DFT results

Formula; Symmetry; Case; Functional; Result; experiment
AgBrCuI; R3m; in the unit cell of NaAgBrI; MS2; computed bandgap energy 1.16 eV; -
strontium indium tantalum oxide Sr2InTaO6; C2/m; -; HSE06@PBE; computed lowest direct band-gap energy E_dir 5.893 eV; Sr2InTaO6 (P21/c): band gap = 3.84 eV (powder, diffuse reflectance)